First-principles data

Task: estimate the PBEsol result for LiInO2 [I41/amd] (+1.5% biaxial strain in the (001) plane).
Answer: cell volume per atom 11.0 Å³/atom

Task: estimate the PBEsol result for MgCdGa4O8 [F-43m] (-2% uniaxial strain along [110]).
Answer: cell volume per atom 10.9 Å³/atom

Task: estimate the LDA result for Cu5W [R-3c].
Answer: cell volume per atom 11.9 Å³/atom

Task: estimate the PBE+D3(BJ) result for N2SiZn [R3m] (at 15 GPa).
Answer: cell volume per atom 9.8 Å³/atom

Q: What does PET-MAD-S 1.6 (machine-learned potential) give for CdSSeZn [Pmm2] (-1.6% uniaxial strain along [001])?
A: The cell volume per atom is 23.8 Å³/atom.

Q: What does SevenNet-l3i5 (machine-learned potential) give for MgO2Zn [P-4m2] (-1% biaxial strain in the (001) plane)?
A: The cell volume per atom is 12.3 Å³/atom.

Task: estimate the PET-OMAD-S (machine-learned potential) result for AgW4 [I4/m].
Answer: cell volume per atom 16.0 Å³/atom

Q: What does PBE+U give for Cs6Gd4Hg12Tl [Immm]?
A: The cell volume per atom is 36.2 Å³/atom.

Task: estimate the LDA result for zinc-blende CHf.
Answer: cell volume per atom 15.3 Å³/atom

Task: estimate the PBE result for GeO3Pb [Cm] (-2% uniaxial strain along [100]).
Answer: cell volume per atom 16.2 Å³/atom
Experiment gives unstrained GeO3Pb (R-3) a volume of 17.08 Å³/atom (293 K, diffraction).

Task: estimate the SevenNet-l3i5 (machine-learned potential) result for B4CoFePd2 [Pm] (remark: doubtful: it relaxed to a cell whose proportions differ from the given one's by over 8%).
Answer: cell volume per atom 9.4 Å³/atom

Task: estimate the SevenNet-l3i5+D3(BJ) (machine-learned potential) result for Bi2Sb2Se3Te3 [R3m].
Answer: cell volume per atom 29.7 Å³/atom

Q: What does PET-MAD-S 1.6 (machine-learned potential) give for CoNi3Si4 [R3]?
A: The cell volume per atom is 10.9 Å³/atom.

Task: estimate the LDA result for tetragonal CuI.
Answer: cell volume per atom 24.2 Å³/atom
Measurements on CuI (F-43m) find a volume of 27.74 Å³/atom (diffraction).

Task: estimate the PBEsol result for NbN [Fm-3m] (at 1.5 GPa).
Answer: cell volume per atom 10.4 Å³/atom
In experiments on NbN (Fm-3m) at ambient pressure, the volume is 10.52 Å³/atom (diffraction).

Q: What does LDA give for AsAuGaP [R3m]?
A: The cell volume per atom is 21.3 Å³/atom.